formula, space group, system, functional, remark, result, measured
Ru3Co2, I4/mmm, +1.2% uniaxial strain along [001], PBEsol, -, cell parameter a 2.605 Å; c lattice constant 18.01 Å; density 11.44 g/cm³; mean NN distance 2.521 Å; distance from cobalt to the closest atom in its first coordination shell 2.446 Å; maximum distance from Co to its first-shell neighbors 2.605 Å, -
monoclinic K₃Ba₆Bi₂SbO₃, C2/m, -, M06-SX, -, theoretical min. direct gap 0.700 eV, -
MgZrPdIn, F-43m, -, PET-OMat-S (machine-learned potential), without LO-TO splitting, highest phonon wavenumber at q = 0 (without LO–TO splitting) 228 1/cm, -
HgZnSe2, Cm, Cm order with 54% unlike pairs, PBEsol, -, cell volume per atom 25.5 Å³ per atom, -
UReB3, P63/mmc, "+3.6% biaxial strain in the (0001) plane, other dimensions held", HSE06, -, D(E) averaged from about 0.2 eV below to about 0.2 eV above E_F 0.240 states/eV per atom; E(ε) − E(0) 59.82 meV atom⁻¹; direction-averaged in-plane stress σ_ip (positive for tension) 22.21 GPa, -
monoclinic NiGe, C2/m, +0.5% biaxial strain in the (001) plane, MACE-MPA-0 (machine-learned potential), -, cell volume per atom 13.7 Å³ per atom, unstrained NiGe (Pnma): volume 13.40 Å³/atom (diffraction)
monoclinic K₂SrZn₂S₄, C2/m, -, vdW-DF2, -, cell volume per atom 27.2 Å³ per atom, -
HfPtTe4, P1, -, rev-vdW-DF2, -, formation energy from the elements -0.52 eV per atom, -
tetragonal PtRhCo₈, P4/m, "+3% biaxial strain in the (001) plane, other dimensions held", r2SCAN, -, net magnetization 1.70 μB/atom, -
orthorhombic Ga₂TaPO₈, Cmmm, at 6 GPa, PBEsol, -, cell volume per atom 9.5 Å³ per atom, -
AgZn2GaO4, C2, -, r2SCAN, -, median photon energy hν for optical transitions 6.042 eV; energy per atom referenced to the I-42m atomic arrangement 16.77 meV atom⁻¹, -
monoclinic Cd₅SSeTe₃, Cm, +1.5% biaxial strain in the (001) plane, PET-OMat-S (machine-learned potential), -, E(ε) − E(0) 1.822 meV atom⁻¹; direction-averaged in-plane stress σ_ip (positive for tension) 0.605 GPa, -
orthorhombic CH₃GeNO, Pnma, -, HSE06+D3, -, maximum distance from Ge to its first-shell neighbors 1.516 Å, -
AlB2-type PuB₂, -, +2% uniaxial strain along [0001], HSE06, not the ground state, theoretical energy band gap 0.00 eV, -
tetragonal Ru₂RhAl, P4/mmm, -, optPBE-vdW, -, formation energy from the elements -0.11 eV per atom, -
monoclinic Y₆C₂N, C2/m, +3% biaxial strain in the (010) plane, LDA, -, D(E) averaged from about 0.2 eV below to about 0.2 eV above E_F 0.940 states/eV per atom, -